Melting point: calculated and measured

### L12 Pt3Sn
| source | value | notes |
|---|---|---|
| expt. | 1365 °C, or 1638 K | incongruent |
| expt. | 1406 °C, or 1679 K | approximate, congruent, thermal analysis |
| PBEsol | 1472 K | calculated |
| r2SCAN | 1294 K | calculated |

### cubic RbCaF3
| source | value | notes |
|---|---|---|
| expt. | 1383 K | - |
| expt. | 1102 °C, or 1375 K | - |
| PET-MAD, by thermodynamic integration, by a universal potential | 1323 K | calculated |

### Pt2Al3 (P-3m1)
| source | value | notes |
|---|---|---|
| expt. | 1527 °C, or 1800 K | - |
| expt. | 1521 °C, or 1794 K | - |
| r2SCAN | 1804 K | calculated |

### C15 ZrMo2
| source | value | notes |
|---|---|---|
| expt. | 1890 °C, or 2163 K | incongruent |
| expt. | 1822 °C, or 2095 K | - |
| expt. | 1880 °C, or 2153 K | C15 MgCu2 type, incongruent |
| PBEsol | 2121 K | calculated |